Relaxed structures from a DFT study of Nb on As's site in As2Se3 (P21/c)

They can include metastable forms and reference structures, such as a clean host or a free molecule. Learned potentials proposed many of the starting structures, and made any amorphous part.

A periodic cell (As23NbSe36, net moment 2 μB), relaxed in DD-RSH-CAM with forces of up to 0.14 eV/Å left:
60
Lattice="0 9.9959 0 0.1042 0 12.0943 12.9675 0 0.0064" pbc="T T T"
As 3.711 6.763 0.148
As 12.36 6.791 0.105
As 8.065 6.763 0.17
Se 0.012 8.827 1.154
Se 4.372 8.808 1.179
Se 8.692 8.82 1.185
Se 10.66 2.027 1.459
Se 2.016 2.068 1.496
Se 6.244 2.061 1.487
Se 2.166 5.959 1.824
Se 10.86 5.954 1.832
Se 6.54 5.944 1.87
As 1.585 8.079 2.807
As 10.301 8.076 2.809
As 5.918 8.044 2.85
As 0.471 2.867 3.245
As 4.911 3.054 3.252
As 9.401 3.06 3.259
Se 12.965 0.705 4.215
Se 4.306 0.953 4.223
Se 8.958 0.928 4.4
Se 0.216 7.065 4.538
Se 4.544 7.024 4.57
Se 8.912 7.129 4.564
Se 2.018 3.746 4.875
Se 6.587 3.749 4.864
Se 10.938 3.593 4.97
As 7.184 1.723 5.93
As 2.763 1.759 5.92
Nb 11.207 1.212 5.998
As 1.605 8.292 6.103
As 5.926 8.213 6.182
As 10.193 8.346 6.216
Se 6.576 6.182 7.242
Se 2.154 6.261 7.219
Se 11 6.316 7.151
Se 8.657 2.795 7.537
Se 12.623 2.768 7.495
Se 4.17 2.987 7.492
Se 12.99 9.267 7.751
Se 4.415 9.041 7.881
Se 8.685 9.061 7.949
As 8.146 6.909 8.906
As 3.771 6.953 8.868
As 12.466 7.163 8.854
As 2.787 2.018 9.235
As 7.125 1.931 9.274
As 11.432 1.872 9.351
Se 6.555 4.051 10.241
Se 10.793 3.999 10.258
Se 2.251 4.104 10.278
Se 6.772 7.918 10.627
Se 2.458 7.981 10.622
Se 11.06 8.037 10.618
Se 0.138 1.211 10.949
Se 4.366 1.219 10.877
Se 8.602 1.18 10.993
As 4.995 3.249 11.942
As 9.313 3.224 12.002
As 0.734 3.257 11.988

A periodic cell (As23NbSe36, charge -1, net moment 3 μB), relaxed in DD-RSH-CAM with forces of up to 0.11 eV/Å left:
60
Lattice="0 9.9959 0 0.1042 0 12.0943 12.9675 0 0.0064" pbc="T T T"
As 3.771 6.735 0.214
As 8.166 6.776 0.213
As 12.434 6.764 0.195
Se 0.141 8.828 1.164
Se 4.444 8.798 1.19
Se 8.754 8.863 1.184
Se 6.196 2.062 1.438
Se 10.584 2.15 1.409
Se 1.916 2.112 1.479
Se 2.236 5.99 1.928
Se 6.649 5.973 1.926
Se 10.916 6.062 1.951
As 10.396 8.234 2.837
As 1.646 8.118 2.893
As 6.005 8.078 2.873
As 9.187 3.196 3.106
As 0.396 2.956 3.218
As 4.81 3.056 3.17
Se 12.744 0.846 4.123
Se 4.232 0.95 4.151
Se 8.78 1.026 4.193
Se 0.233 7.142 4.613
Se 4.64 7.063 4.605
Se 9.041 7.407 4.656
Se 1.999 3.765 4.839
Se 6.428 3.783 4.82
Se 10.609 3.873 4.852
As 7.094 1.73 5.812
Nb 10.899 1.526 5.869
As 2.67 1.739 5.854
As 6.021 8.23 6.235
As 1.666 8.27 6.236
As 10.37 8.584 6.315
Se 2.317 6.188 7.216
Se 6.712 6.187 7.242
Se 11.034 6.351 7.19
Se 12.679 2.674 7.427
Se 8.614 2.8 7.394
Se 4.093 2.902 7.461
Se 4.499 9.004 7.948
Se 0.258 9.054 8.03
Se 8.767 9.11 8.014
As 3.88 6.891 8.902
As 8.275 6.926 8.916
As 12.551 6.909 8.927
As 2.723 1.949 9.22
As 7.135 1.89 9.192
As 11.408 1.886 9.235
Se 6.518 4.018 10.132
Se 10.784 4.037 10.142
Se 2.213 4.06 10.224
Se 2.524 7.898 10.646
Se 6.853 7.869 10.652
Se 11.171 7.931 10.655
Se 4.345 1.172 10.838
Se 8.604 1.203 10.936
Se 13.007 1.208 10.936
As 4.979 3.221 11.852
As 0.664 3.263 11.923
As 9.286 3.289 11.882

A periodic cell (As23NbSe36, charge +2), relaxed in HSE06 with forces of up to 0.18 eV/Å left:
60
Lattice="0 9.9959 0 0.1042 0 12.0943 12.9675 0 0.0064" pbc="T T T"
As 3.766 6.761 0.151
As 8.14 6.804 0.166
As 12.47 6.809 0.15
Se 0.133 8.839 1.207
Se 4.411 8.794 1.196
Se 8.781 8.83 1.224
Se 10.528 2.102 1.427
Se 1.976 2.091 1.467
Se 6.279 2.097 1.504
Se 10.908 5.979 1.81
Se 2.243 5.955 1.858
Se 6.606 5.962 1.851
As 1.676 8.045 2.875
As 5.976 8.041 2.861
As 10.371 8.065 2.855
As 9.149 3.043 3.11
As 0.54 3.06 3.147
As 4.889 3.102 3.227
Se 4.329 0.972 4.172
Se 12.573 1.074 4.229
Se 8.854 0.978 4.391
Se 10.767 4.173 4.641
Se 0.286 7.027 4.58
Se 4.634 7.022 4.599
Se 8.953 7.13 4.595
Se 2.059 3.747 4.865
Se 6.511 3.825 4.886
Nb 10.865 2.091 5.677
As 2.778 1.706 5.87
As 7.043 1.79 5.95
As 1.679 8.186 6.202
As 6.017 8.208 6.21
As 10.383 8.212 6.237
Se 2.345 6.153 7.241
Se 10.993 6.148 7.251
Se 6.681 6.19 7.273
Se 12.365 2.668 7.509
Se 8.654 2.781 7.461
Se 4.165 2.906 7.47
Se 0.175 9.005 7.911
Se 4.474 9.029 7.892
Se 8.855 9.033 7.933
As 3.889 6.94 8.912
As 8.246 6.942 8.934
As 12.582 6.913 8.916
As 2.87 1.886 9.24
As 7.022 1.848 9.336
As 11.18 1.79 9.456
Se 2.272 3.979 10.235
Se 10.718 4.003 10.248
Se 6.573 4.051 10.189
Se 2.501 7.955 10.623
Se 6.85 7.961 10.632
Se 11.192 7.954 10.607
Se 4.575 1.196 10.831
Se 12.961 1.182 10.938
Se 8.535 1.16 11.038
As 0.687 3.242 11.903
As 5.053 3.278 11.925
As 9.159 3.298 11.937

A periodic cell (As23NbSe36, charge +1, atomic moments summing to 0.7 μB), relaxed in HSE06:
60
Lattice="0 9.9959 0 0.1042 0 12.0943 12.9675 0 0.0064" pbc="T T T"
As 3.719 6.765 0.141
As 12.344 6.798 0.094
As 8.057 6.759 0.176
Se 0.032 8.822 1.144
Se 4.363 8.809 1.177
Se 8.691 8.818 1.185
Se 10.674 2.035 1.461
Se 1.992 2.097 1.498
Se 6.271 2.082 1.481
Se 2.169 5.942 1.81
Se 10.858 5.959 1.833
Se 6.528 5.952 1.874
As 1.609 8.056 2.788
As 10.302 8.082 2.801
As 5.904 8.052 2.853
As 0.494 2.906 3.246
As 9.415 3.02 3.279
As 4.957 3.076 3.251
Se 12.914 0.706 4.204
Se 4.351 0.971 4.217
Se 8.99 0.892 4.422
Se 0.216 7.064 4.519
Se 4.526 7.036 4.573
Se 8.902 7.156 4.558
Se 2.02 3.731 4.899
Se 6.643 3.744 4.867
Se 10.948 3.512 5.034
Nb 11.275 1.121 5.944
As 2.832 1.75 5.932
As 7.191 1.723 5.951
As 1.585 8.286 6.09
As 5.907 8.222 6.183
As 10.169 8.376 6.204
Se 11.003 6.368 7.133
Se 6.558 6.188 7.235
Se 2.111 6.282 7.232
Se 12.587 2.696 7.471
Se 4.202 2.988 7.503
Se 8.65 2.78 7.569
Se 12.941 9.349 7.714
Se 4.385 9.042 7.874
Se 8.678 9.055 7.952
As 12.435 7.241 8.845
As 8.121 6.905 8.905
As 3.758 6.957 8.87
As 7.117 1.919 9.297
As 2.813 2.022 9.252
As 11.394 1.804 9.38
Se 10.807 3.966 10.227
Se 6.57 4.054 10.242
Se 2.25 4.113 10.274
Se 6.765 7.914 10.635
Se 2.456 7.98 10.628
Se 11.02 8.048 10.624
Se 0.144 1.205 10.939
Se 4.374 1.225 10.903
Se 8.614 1.17 11.008
As 5.011 3.268 11.943
As 9.319 3.225 11.989
As 0.713 3.271 11.962

A periodic cell (As23NbSe36, atomic moments summing to 1.4 μB), relaxed in HSE06:
60
Lattice="0 9.9959 0 0.1042 0 12.0943 12.9675 0 0.0064" pbc="T T T"
As 3.773 6.742 0.179
As 8.144 6.773 0.198
As 12.441 6.752 0.18
Se 0.133 8.807 1.174
Se 4.427 8.8 1.181
Se 8.774 8.842 1.186
Se 10.576 2.114 1.421
Se 1.962 2.107 1.475
Se 6.205 2.086 1.458
Se 2.249 5.967 1.89
Se 6.622 5.978 1.907
Se 10.914 6.011 1.915
As 10.393 8.163 2.835
As 1.668 8.078 2.875
As 5.988 8.081 2.861
As 9.244 3.18 3.143
As 0.441 2.954 3.19
As 4.851 3.086 3.207
Se 12.818 0.802 4.16
Se 4.267 0.979 4.184
Se 8.8 1.022 4.256
Se 0.263 7.103 4.597
Se 4.626 7.06 4.59
Se 9.014 7.306 4.635
Se 6.488 3.801 4.849
Se 1.978 3.752 4.856
Se 10.757 3.779 4.851
Nb 11.032 1.422 5.762
As 2.723 1.75 5.89
As 7.106 1.766 5.883
As 1.689 8.242 6.214
As 5.995 8.238 6.22
As 10.321 8.493 6.297
Se 2.329 6.176 7.214
Se 6.67 6.195 7.241
Se 11.036 6.374 7.155
Se 12.502 2.695 7.45
Se 8.601 2.81 7.489
Se 4.124 2.945 7.476
Se 4.475 9.026 7.927
Se 0.254 9.058 7.988
Se 8.751 9.088 8.009
As 3.883 6.914 8.898
As 8.224 6.924 8.921
As 12.569 6.941 8.917
As 7.082 1.914 9.238
As 2.749 1.979 9.23
As 11.368 1.777 9.322
Se 10.772 3.946 10.169
Se 6.504 4.047 10.178
Se 2.204 4.081 10.231
Se 2.511 7.918 10.631
Se 11.178 7.931 10.641
Se 6.837 7.9 10.653
Se 4.34 1.201 10.87
Se 13.056 1.183 10.947
Se 8.541 1.185 10.976
As 0.678 3.254 11.93
As 4.964 3.256 11.894
As 9.261 3.261 11.913

A periodic cell (As23NbSe36, charge -1, atomic moments summing to 0.6 μB), relaxed in HSE06 with forces of up to 0.14 eV/Å left:
60
Lattice="0 9.9959 0 0.1042 0 12.0943 12.9675 0 0.0064" pbc="T T T"
As 9.198 3.307 0.015
As 12.387 6.892 0.082
As 3.744 6.764 0.151
As 8.046 6.763 0.161
Se 4.432 8.786 1.21
Se 0.027 8.904 1.194
Se 8.641 8.788 1.266
Se 2.009 2.009 1.398
Se 6.172 2.006 1.498
Se 10.61 2.144 1.599
Se 10.873 5.974 1.699
Se 6.524 5.891 1.847
Se 2.176 6.014 1.834
As 1.635 8.14 2.807
As 5.952 7.964 2.893
As 10.209 7.963 2.888
As 0.511 2.88 3.15
As 4.879 2.926 3.313
As 9.694 3.411 3.473
Se 12.61 0.885 4.187
Se 4.215 0.824 4.262
Se 9.014 0.494 4.635
Se 11.525 4.352 4.625
Se 8.876 6.835 4.585
Se 4.566 6.94 4.598
Se 0.314 7.131 4.561
Se 2.035 3.684 4.845
Se 6.613 3.484 4.858
Nb 10.818 2.185 5.507
As 2.7 1.694 5.938
As 7.296 1.478 5.995
As 6.008 8.086 6.199
As 10.203 8.104 6.19
As 1.639 8.277 6.225
Se 8.916 2.838 7.118
Se 2.247 6.204 7.236
Se 6.607 6.049 7.282
Se 10.835 6.078 7.338
Se 12.443 2.908 7.43
Se 4.138 2.881 7.493
Se 12.969 9.044 7.836
Se 8.685 8.935 7.888
Se 4.52 8.981 7.897
As 3.846 6.907 8.893
As 8.16 6.853 8.949
As 12.427 6.955 8.893
As 2.731 1.968 9.247
As 11.252 1.943 9.28
As 7.042 1.976 9.49
Se 2.195 4.064 10.259
Se 10.75 4.058 10.313
Se 6.424 4.064 10.385
Se 6.772 7.94 10.633
Se 2.506 7.97 10.609
Se 11.068 8.038 10.583
Se 12.972 1.208 10.834
Se 4.306 1.183 10.892
Se 8.588 1.241 11.135
As 0.653 3.202 11.941
As 4.837 3.204 12.047

A periodic cell (As23NbSe36, charge -2), relaxed in HSE06 with forces of up to 0.16 eV/Å left:
60
Lattice="0 9.9959 0 0.1042 0 12.0943 12.9675 0 0.0064" pbc="T T T"
As 12.363 6.639 0.227
As 3.773 6.817 0.173
As 8.167 6.998 0.239
Se 0.066 8.708 1.2
Se 4.295 8.892 1.232
Se 8.878 9.011 1.306
Se 10.874 2.135 1.378
Se 1.535 2.036 1.473
Se 6.208 2.297 1.563
Se 2.282 5.851 1.801
Se 10.738 5.911 1.853
Se 6.612 6.166 1.905
As 12.874 3.295 2.767
As 1.606 7.909 2.875
As 10.395 8.053 2.938
As 5.944 8.253 2.863
As 4.724 3.176 3.255
As 8.783 2.326 3.989
Se 4.195 1.061 4.212
Se 0.462 0.231 4.561
Se 0.286 6.767 4.572
Se 4.654 7.212 4.622
Se 8.894 7.164 4.623
Se 10.27 0.624 4.658
Se 1.608 3.688 4.871
Se 10.314 3.899 4.874
Se 6.161 4.06 4.954
Nb 12.251 2.203 5.079
As 2.665 1.795 5.943
As 7.198 2.082 5.866
As 1.642 8.013 6.185
As 10.434 8.103 6.252
As 6.004 8.37 6.282
Se 2.414 6.007 7.256
Se 10.88 5.997 7.294
Se 6.671 6.324 7.309
Se 12.929 2.969 7.415
Se 4.215 2.985 7.503
Se 8.451 3.112 7.629
Se 0.132 8.811 7.896
Se 4.367 9.07 7.917
Se 8.964 9.081 7.934
As 12.512 6.719 8.923
As 3.878 6.939 8.919
As 11.435 1.895 8.994
As 8.252 7.051 8.977
As 2.826 1.996 9.206
As 7.079 2.101 9.362
Se 10.903 3.999 10.021
Se 2.199 4.039 10.257
Se 6.407 4.177 10.34
Se 13.013 1.083 10.635
Se 11.181 7.818 10.626
Se 2.444 7.903 10.623
Se 6.902 8.147 10.668
Se 4.347 1.237 10.941
Se 8.692 1.359 11.008
As 0.489 3.122 11.755
As 4.855 3.303 11.983
As 9.598 3.371 11.976

A periodic cell (As23NbSe36), relaxed in HSE06 with forces of up to 0.15 eV/Å left:
60
Lattice="0 9.9959 0 0.1042 0 12.0943 12.9675 0 0.0064" pbc="T T T"
As 3.717 6.767 0.144
As 12.344 6.789 0.098
As 8.053 6.745 0.174
Se 0.036 8.819 1.137
Se 4.374 8.805 1.188
Se 8.684 8.804 1.181
Se 10.672 2.03 1.468
Se 1.981 2.089 1.511
Se 6.266 2.075 1.48
Se 2.161 5.945 1.804
Se 10.862 5.96 1.841
Se 6.522 5.93 1.872
As 1.592 8.057 2.8
As 10.313 8.095 2.797
As 5.918 8.032 2.855
As 0.484 2.947 3.237
As 9.404 3.031 3.291
As 4.95 3.062 3.255
Se 12.844 0.669 4.204
Se 4.339 0.956 4.219
Se 8.961 0.883 4.409
Se 0.211 7.056 4.528
Se 4.535 7.032 4.578
Se 8.934 7.217 4.576
Se 2.035 3.745 4.863
Se 6.625 3.73 4.874
Se 10.909 3.498 5.05
Nb 11.268 1.065 5.943
As 2.81 1.763 5.918
As 7.206 1.707 5.957
As 1.556 8.306 6.099
As 5.919 8.218 6.189
As 10.235 8.485 6.194
Se 10.996 6.416 7.106
Se 6.552 6.18 7.242
Se 2.128 6.29 7.22
Se 12.63 2.657 7.461
Se 4.195 2.974 7.5
Se 8.657 2.791 7.563
Se 12.929 9.319 7.742
Se 4.396 9.055 7.872
Se 8.694 9.06 7.948
As 12.436 7.201 8.85
As 8.124 6.911 8.897
As 3.76 6.967 8.864
As 2.802 2.024 9.248
As 7.129 1.931 9.291
As 11.412 1.821 9.36
Se 10.82 3.975 10.228
Se 2.258 4.119 10.266
Se 6.561 4.056 10.251
Se 6.767 7.905 10.638
Se 2.458 7.984 10.629
Se 11.022 8.033 10.624
Se 0.143 1.219 10.946
Se 4.367 1.221 10.897
Se 8.617 1.179 11.006
As 5.001 3.257 11.946
As 9.336 3.226 11.996
As 0.73 3.275 11.978

A periodic cell (As23NbSe36, charge -1, atomic moments summing to 2 μB), relaxed in HSE06:
60
Lattice="0 9.9959 0 0.1042 0 12.0943 12.9675 0 0.0064" pbc="T T T"
As 3.772 6.733 0.214
As 8.166 6.774 0.21
As 12.432 6.762 0.195
Se 0.143 8.827 1.163
Se 4.444 8.797 1.19
Se 8.752 8.861 1.183
Se 6.194 2.063 1.439
Se 10.583 2.153 1.408
Se 1.91 2.114 1.482
Se 2.237 5.99 1.927
Se 6.647 5.975 1.925
Se 10.915 6.064 1.952
As 10.398 8.237 2.835
As 1.647 8.117 2.893
As 6.006 8.08 2.872
As 9.185 3.195 3.104
As 0.396 2.962 3.22
As 4.809 3.059 3.171
Se 12.726 0.851 4.13
Se 4.233 0.952 4.151
Se 8.789 1.026 4.202
Se 0.234 7.143 4.613
Se 4.641 7.066 4.604
Se 9.048 7.417 4.659
Se 1.998 3.764 4.842
Se 6.429 3.782 4.821
Se 10.609 3.867 4.855
As 7.091 1.728 5.812
Nb 10.903 1.528 5.876
As 2.673 1.736 5.854
As 6.021 8.232 6.235
As 1.666 8.272 6.236
As 10.382 8.602 6.315
Se 2.317 6.189 7.215
Se 6.712 6.19 7.241
Se 11.036 6.342 7.196
Se 12.668 2.671 7.421
Se 8.613 2.798 7.392
Se 4.093 2.897 7.463
Se 4.498 9.003 7.946
Se 0.253 9.053 8.026
Se 8.768 9.114 8.009
As 3.882 6.89 8.9
As 8.28 6.927 8.912
As 12.552 6.902 8.925
As 2.724 1.945 9.223
As 7.136 1.887 9.193
As 11.4 1.879 9.234
Se 6.521 4.015 10.132
Se 10.779 4.035 10.137
Se 2.213 4.057 10.225
Se 2.526 7.896 10.645
Se 6.856 7.866 10.65
Se 11.173 7.928 10.654
Se 4.347 1.172 10.841
Se 8.606 1.203 10.936
Se 13.007 1.207 10.936
As 4.98 3.223 11.852
As 0.66 3.263 11.921
As 9.285 3.292 11.88

A periodic cell (As23NbSe36, charge +2), relaxed in DD-RSH-CAM:
60
Lattice="0 9.9959 0 0.1042 0 12.0943 12.9675 0 0.0064" pbc="T T T"
As 3.761 6.766 0.171
As 8.128 6.816 0.185
As 12.47 6.813 0.162
Se 0.129 8.836 1.209
Se 4.413 8.792 1.202
Se 8.779 8.84 1.221
Se 10.528 2.107 1.427
Se 1.948 2.103 1.465
Se 6.265 2.104 1.493
Se 10.913 6.002 1.819
Se 2.247 5.968 1.874
Se 6.607 5.98 1.864
As 10.355 8.075 2.846
As 1.669 8.052 2.869
As 5.973 8.053 2.859
As 0.542 3.069 3.149
As 9.173 3.057 3.107
As 4.898 3.106 3.222
Se 4.332 0.985 4.16
Se 12.572 1.083 4.206
Se 8.87 1.004 4.381
Se 10.768 4.182 4.638
Se 0.296 7.045 4.58
Se 4.649 7.032 4.595
Se 8.968 7.139 4.596
Se 2.05 3.754 4.859
Se 6.52 3.813 4.874
Nb 10.876 2.09 5.666
As 2.784 1.718 5.845
As 7.064 1.794 5.936
As 1.682 8.181 6.209
As 6.005 8.203 6.221
As 10.371 8.216 6.244
Se 2.336 6.157 7.247
Se 6.677 6.191 7.269
Se 10.991 6.168 7.255
Se 12.348 2.645 7.52
Se 8.649 2.77 7.46
Se 4.143 2.894 7.467
Se 0.182 8.978 7.918
Se 4.475 9.005 7.906
Se 8.853 9.01 7.94
As 3.877 6.926 8.911
As 8.226 6.935 8.932
As 12.572 6.906 8.922
As 2.885 1.879 9.252
As 7.046 1.852 9.33
As 11.187 1.784 9.472
Se 2.264 3.966 10.223
Se 6.58 4.034 10.19
Se 10.698 3.982 10.244
Se 2.516 7.937 10.629
Se 11.2 7.943 10.615
Se 6.86 7.954 10.639
Se 4.575 1.19 10.837
Se 12.962 1.172 10.932
Se 8.535 1.166 11.038
As 0.689 3.23 11.881
As 5.051 3.27 11.908
As 9.163 3.288 11.939

A periodic cell (As23NbSe36, charge +1, atomic moments summing to 0.7 μB), relaxed in DD-RSH-CAM:
60
Lattice="0 9.9959 0 0.1042 0 12.0943 12.9675 0 0.0064" pbc="T T T"
As 12.338 6.807 0.109
As 3.712 6.769 0.156
As 8.053 6.766 0.185
Se 0.029 8.821 1.151
Se 4.36 8.806 1.182
Se 8.69 8.816 1.186
Se 10.664 2.05 1.461
Se 1.981 2.107 1.491
Se 6.26 2.093 1.477
Se 2.167 5.959 1.818
Se 10.856 5.979 1.841
Se 6.529 5.972 1.878
As 1.598 8.062 2.788
As 5.897 8.059 2.85
As 10.286 8.088 2.801
As 0.503 2.907 3.244
As 9.431 3.021 3.287
As 4.971 3.083 3.252
Se 12.922 0.718 4.192
Se 4.352 0.991 4.208
Se 8.996 0.903 4.421
Se 0.228 7.075 4.525
Se 4.541 7.048 4.575
Se 8.905 7.163 4.559
Se 2.021 3.727 4.892
Se 6.651 3.739 4.863
Se 10.955 3.516 5.031
Nb 11.276 1.13 5.931
As 7.202 1.726 5.94
As 2.836 1.756 5.917
As 1.58 8.285 6.104
As 5.901 8.216 6.197
As 10.157 8.371 6.204
Se 11 6.381 7.131
Se 6.555 6.19 7.24
Se 2.105 6.287 7.235
Se 12.574 2.677 7.481
Se 4.188 2.975 7.502
Se 8.636 2.771 7.568
Se 12.933 9.332 7.716
Se 4.383 9.02 7.883
Se 8.677 9.042 7.949
As 12.425 7.238 8.842
As 3.745 6.948 8.869
As 8.115 6.903 8.898
As 7.129 1.908 9.302
As 2.821 2.013 9.255
As 11.402 1.797 9.392
Se 10.809 3.949 10.227
Se 6.57 4.032 10.231
Se 2.25 4.094 10.266
Se 6.78 7.904 10.633
Se 2.466 7.964 10.632
Se 11.033 8.042 10.627
Se 0.143 1.208 10.941
Se 4.375 1.228 10.9
Se 8.618 1.173 11.008
As 0.718 3.267 11.949
As 5.018 3.263 11.929
As 9.325 3.22 11.98

A periodic cell (As23NbSe36, atomic moments summing to 1.5 μB), relaxed in DD-RSH-CAM:
60
Lattice="0 9.9959 0 0.1042 0 12.0943 12.9675 0 0.0064" pbc="T T T"
As 3.769 6.75 0.193
As 8.139 6.783 0.21
As 12.438 6.759 0.193
Se 0.128 8.806 1.181
Se 4.424 8.798 1.188
Se 8.77 8.843 1.191
Se 10.566 2.122 1.422
Se 1.954 2.116 1.466
Se 6.193 2.096 1.455
Se 2.252 5.984 1.897
Se 6.624 5.996 1.911
Se 10.915 6.032 1.92
As 10.38 8.171 2.833
As 1.657 8.084 2.873
As 5.98 8.086 2.859
As 9.253 3.186 3.145
As 0.455 2.956 3.187
As 4.864 3.092 3.209
Se 12.825 0.819 4.141
Se 4.267 0.999 4.176
Se 8.797 1.04 4.248
Se 0.278 7.108 4.6
Se 4.64 7.07 4.592
Se 9.02 7.313 4.633
Se 1.982 3.747 4.849
Se 6.492 3.798 4.846
Se 10.758 3.791 4.835
Nb 11.034 1.434 5.746
As 2.728 1.756 5.877
As 7.113 1.772 5.874
As 1.684 8.234 6.226
As 5.989 8.232 6.232
As 10.315 8.478 6.301
Se 2.326 6.177 7.221
Se 6.667 6.198 7.246
Se 11.031 6.375 7.157
Se 12.488 2.687 7.461
Se 8.584 2.804 7.49
Se 4.108 2.933 7.477
Se 4.476 9.005 7.936
Se 0.25 9.039 7.988
Se 8.755 9.071 8.008
As 3.872 6.906 8.899
As 8.216 6.921 8.915
As 12.555 6.936 8.913
As 7.091 1.907 9.244
As 2.759 1.969 9.235
As 11.378 1.773 9.331
Se 10.772 3.928 10.174
Se 6.502 4.028 10.175
Se 2.199 4.061 10.222
Se 2.523 7.907 10.636
Se 11.192 7.922 10.645
Se 6.853 7.893 10.653
Se 4.341 1.204 10.87
Se 13.058 1.183 10.945
Se 8.545 1.188 10.973
As 0.683 3.246 11.917
As 4.968 3.251 11.884
As 9.266 3.252 11.907

A periodic cell (As23NbSe36, charge -1, atomic moments summing to 0.6 μB), relaxed in DD-RSH-CAM:
60
Lattice="0 9.9959 0 0.1042 0 12.0943 12.9675 0 0.0064" pbc="T T T"
As 9.211 3.304 0.014
As 12.381 6.9 0.098
As 3.736 6.77 0.166
As 8.038 6.765 0.171
Se 4.431 8.78 1.213
Se 0.029 8.902 1.198
Se 8.636 8.781 1.264
Se 1.994 2.025 1.398
Se 6.155 2.014 1.495
Se 10.608 2.159 1.603
Se 10.872 5.995 1.705
Se 2.175 6.033 1.842
Se 6.525 5.906 1.853
As 1.623 8.145 2.808
As 5.943 7.967 2.888
As 10.199 7.973 2.881
As 0.52 2.892 3.15
As 4.892 2.929 3.315
As 9.706 3.423 3.467
Se 12.618 0.909 4.173
Se 4.218 0.842 4.26
Se 9.025 0.501 4.632
Se 11.523 4.351 4.621
Se 4.575 6.949 4.596
Se 8.89 6.851 4.584
Se 0.321 7.139 4.562
Se 6.625 3.475 4.844
Se 2.034 3.681 4.841
Nb 10.816 2.193 5.493
As 2.704 1.699 5.924
As 7.312 1.481 5.976
As 5.994 8.081 6.207
As 10.198 8.101 6.199
As 1.628 8.267 6.236
Se 8.916 2.834 7.1
Se 2.244 6.208 7.241
Se 6.604 6.057 7.281
Se 10.835 6.085 7.336
Se 12.429 2.894 7.431
Se 4.121 2.867 7.491
Se 12.969 9.024 7.842
Se 8.681 8.92 7.89
Se 4.514 8.96 7.901
As 3.834 6.9 8.893
As 8.147 6.851 8.944
As 12.417 6.949 8.892
As 2.738 1.956 9.249
As 11.258 1.941 9.283
As 7.066 1.976 9.507
Se 2.191 4.041 10.249
Se 10.75 4.041 10.312
Se 6.428 4.048 10.395
Se 6.781 7.925 10.635
Se 2.518 7.954 10.614
Se 11.082 8.026 10.587
Se 12.967 1.211 10.833
Se 4.301 1.183 10.89
Se 8.592 1.249 11.151
As 0.658 3.194 11.927
As 4.839 3.194 12.034

A periodic cell (As23NbSe36, charge -2), relaxed in DD-RSH-CAM with forces of up to 0.17 eV/Å left:
60
Lattice="0 9.9959 0 0.1042 0 12.0943 12.9675 0 0.0064" pbc="T T T"
As 12.358 6.645 0.238
As 3.768 6.824 0.185
As 8.163 6.999 0.243
Se 0.066 8.702 1.208
Se 4.293 8.892 1.235
Se 8.874 9.003 1.305
Se 10.861 2.149 1.379
Se 1.532 2.05 1.469
Se 6.187 2.303 1.568
Se 2.283 5.874 1.808
Se 10.743 5.926 1.863
Se 6.613 6.189 1.906
As 12.872 3.292 2.759
As 1.601 7.915 2.878
As 10.386 8.063 2.933
As 5.933 8.258 2.86
As 4.728 3.189 3.262
As 8.774 2.335 4.001
Se 4.185 1.078 4.191
Se 0.471 0.234 4.562
Se 0.31 6.775 4.579
Se 4.664 7.228 4.624
Se 8.909 7.18 4.622
Se 10.263 0.648 4.672
Se 1.609 3.675 4.856
Se 10.318 3.885 4.862
Se 6.159 4.062 4.952
Nb 12.26 2.196 5.056
As 2.675 1.796 5.928
As 7.196 2.095 5.865
As 1.635 8.015 6.202
As 10.426 8.106 6.261
As 5.994 8.368 6.296
Se 2.411 6.012 7.257
Se 10.88 6.005 7.292
Se 6.671 6.328 7.306
Se 12.933 2.937 7.404
Se 4.192 2.97 7.504
Se 8.433 3.119 7.625
Se 0.128 8.802 7.902
Se 4.365 9.051 7.927
Se 8.963 9.066 7.938
As 12.504 6.717 8.915
As 3.867 6.929 8.916
As 11.449 1.875 8.987
As 8.246 7.045 8.967
As 2.83 1.986 9.211
As 7.1 2.102 9.365
Se 10.91 3.972 10.009
Se 2.193 4.015 10.251
Se 6.419 4.158 10.355
Se 13.014 1.085 10.633
Se 11.196 7.806 10.626
Se 2.458 7.896 10.627
Se 6.917 8.134 10.665
Se 4.351 1.248 10.938
Se 8.692 1.372 11.015
As 0.495 3.112 11.747
As 4.858 3.3 11.981
As 9.609 3.371 11.966

A periodic cell (As23NbSe36), relaxed in DD-RSH-CAM with forces of up to 0.12 eV/Å left:
60
Lattice="0 9.9959 0 0.1042 0 12.0943 12.9675 0 0.0064" pbc="T T T"
As 12.339 6.797 0.111
As 3.71 6.774 0.157
As 8.05 6.752 0.181
Se 0.032 8.818 1.143
Se 4.371 8.803 1.193
Se 8.679 8.803 1.181
Se 10.663 2.042 1.468
Se 1.969 2.096 1.504
Se 6.256 2.085 1.476
Se 2.16 5.964 1.811
Se 10.861 5.982 1.848
Se 6.523 5.951 1.872
As 1.58 8.065 2.8
As 10.296 8.104 2.795
As 5.91 8.039 2.852
As 0.492 2.935 3.241
As 9.418 3.033 3.297
As 4.965 3.068 3.256
Se 12.847 0.669 4.202
Se 4.34 0.976 4.21
Se 8.968 0.894 4.407
Se 0.223 7.066 4.532
Se 4.548 7.044 4.58
Se 8.939 7.232 4.577
Se 2.034 3.739 4.856
Se 6.632 3.726 4.871
Se 10.912 3.494 5.048
Nb 11.267 1.067 5.934
As 7.217 1.71 5.946
As 2.815 1.767 5.903
As 1.549 8.305 6.112
As 5.912 8.213 6.202
As 10.231 8.486 6.194
Se 10.994 6.426 7.102
Se 6.553 6.185 7.247
Se 2.12 6.297 7.225
Se 12.619 2.635 7.47
Se 4.181 2.96 7.499
Se 8.643 2.784 7.562
Se 12.925 9.304 7.747
Se 4.393 9.032 7.881
Se 8.699 9.053 7.942
As 12.423 7.2 8.845
As 8.124 6.913 8.887
As 3.746 6.959 8.864
As 7.142 1.922 9.295
As 2.811 2.014 9.251
As 11.421 1.815 9.37
Se 6.559 4.035 10.239
Se 10.822 3.957 10.228
Se 2.257 4.098 10.258
Se 6.784 7.898 10.633
Se 2.467 7.972 10.632
Se 11.035 8.028 10.628
Se 0.144 1.222 10.947
Se 4.37 1.225 10.896
Se 8.622 1.182 11.007
As 5.008 3.253 11.933
As 9.343 3.219 11.987
As 0.734 3.27 11.965
